DFT results

Task: estimate the GGA-PBEsol result for monoclinic AgGaSeTe (space group Cc) (-1.2% biaxial strain in the (001) plane).
Answer: cell volume per atom 26.8 Å3/atom

Q: What does GGA-PBEsol give for SrHfC3N6 (space group R3)?
A: The cell volume per atom is 15.9 Å3/atom.

Task: estimate the GGA-PBEsol result for trigonal Sr₃GeSe (space group P3m1).
Answer: cell volume per atom 33.6 Å3/atom

Task: estimate the rigid-ion Morse (force field) result for rhombohedral ZnSnO₃ (space group R3c) (-2.4% biaxial strain in the (0001) plane).
Answer: cell volume per atom 10.7 Å3/atom

Task: estimate the PET-OMat-S (machine-learned potential) result for pilsenite (Bi₄Te₃) (space group R3̄m).
Answer: cell volume per atom 35.7 Å3/atom
Measurements on it find a volume of 34.22 Å³/atom (diffraction).

Task: estimate the MACE-MPA-0 (machine-learned potential) result for Ba2CuTeO6 (space group I4/mmm) (remark: doubtful: it relaxed to a cell whose proportions differ from the given one's by over 8%).
Answer: cell volume per atom 14.5 Å3/atom
Experiment gives Ba2CuTeO6 (I4/m) a volume of 13.50 Å³/atom (diffraction).

Task: estimate the GGA-PBEsol result for zinc-blende Si₀.₅Ge₀.₅ (-0.75% biaxial strain in the (001) plane).
Answer: cell volume per atom 21.3 Å3/atom

Q: What does SCAN give for orthorhombic Ti₂PtNiSi₂ (space group Pmn2₁) (+1.5% biaxial strain in the (010) plane)?
A: The cell volume per atom is 13.9 Å3/atom.

Task: estimate the GGA-PBE result for Ba2SnNbO6 (space group P4/mmm).
Answer: cell volume per atom 15.3 Å3/atom

Task: estimate the GGA-PBE result for rock-salt LiBr (space group Fm-3m).
Answer: cell volume per atom 20.9 Å3/atom
In the lab, it shows a volume of 20.81 Å³/atom (diffraction).

Q: What does PET-OMat-S (machine-learned potential) give for Sn2WReS8 (space group Pmm2) (remark: doubtful: the cells may differ in a second way, such as a distortion that only some of them made, so their differences needn't come from the stated change)?
A: The cell volume per atom is 21.4 Å3/atom.

Task: estimate the r²SCAN result for NASICON-type RbSn₂P₃O₁₂.
Answer: cell volume per atom 13.4 Å3/atom
Experimentally, it has a volume of 13.39 Å³/atom (293 K, diffraction).

Q: What does GGA-PBE give for cubic Mn (space group Im3̄m) (remark: not the ground state)?
A: The cell volume per atom is 11.0 Å3/atom.
When Mn (I-43m) is measured, the volume is 12.21 Å³/atom (298 K, diffraction).

Q: What does GFN1-xTB (tight binding) give for W4S3Se5 (space group Cm) (+1.5% biaxial strain in the (100) plane)?
A: The cell volume per atom is 18.5 Å3/atom.

Task: estimate the MACE-MPA-0 (machine-learned potential) result for TaNbRu5Co (space group Immm) (-1.5% uniaxial strain along [100]).
Answer: cell volume per atom 14.5 Å3/atom

Q: What does PET-OMat-S (machine-learned potential) give for monoclinic WTi₃Si₃Ge (space group Pm)?
A: The cell volume per atom is 15.2 Å3/atom.

Q: What does SevenNet-l3i5 (machine-learned potential) give for cubic Li₂IrGa (space group F4̄3m)?
A: The cell volume per atom is 13.5 Å3/atom.
In experiments on Li2IrGa (Fm-3m), the volume is 13.77 Å³/atom (diffraction).

Task: estimate the SevenNet-0 (machine-learned potential) result for cubic ordered Sr₀.₅Ba₀.₅TiO₃ (space group Fm3̄m).
Answer: cell volume per atom 12.7 Å3/atom

Q: What does MACE-MPA-0 (machine-learned potential) give for Li2TaNbO6 (space group Fm-3m)?
A: The cell volume per atom is 12.6 Å3/atom.

Q: What does GGA-PBE give for Mg2CdZn3O6 (space group P3m1) (+1% biaxial strain in the (0001) plane)?
A: The cell volume per atom is 13.2 Å3/atom.

Task: estimate the PBE+D3 result for LiNbO3-type ZnGeO₃.
Answer: cell volume per atom 10.0 Å3/atom

Task: estimate the PET-OMat-S+D3(BJ) (machine-learned potential) result for orthorhombic TaVO₅ (space group Pnma) (-3.6% biaxial strain in the (001) plane).
Answer: cell volume per atom 16.4 Å3/atom
Measurements on unstrained TaVO5 (Pnma) find a volume of 16.19 Å³/atom (diffraction).

Task: estimate the GGA-PBEsol result for orthorhombic Hf₃Ti₂NbN₆ (space group Amm2).
Answer: cell volume per atom 10.7 Å3/atom

Q: What does SevenNet-l3i5 (machine-learned potential) give for rhombohedral Y₂Sc₂GaN₅ (space group R3m)?
A: The cell volume per atom is 12.5 Å3/atom.